First-principles data

In experiments on TiPdGe (P-62m), a = 6.603, c = 3.7 Å (293 K, diffraction). With PBEsol, we obtain for titanium palladium germanide (TiPdGe) (P-62m, hexagonal) an a-axis lattice constant of 6.553 Å, a unit cell dimension c of 3.687 Å, a density of 8.244 g/cc and an average nearest-neighbor distance of 2.549 Å.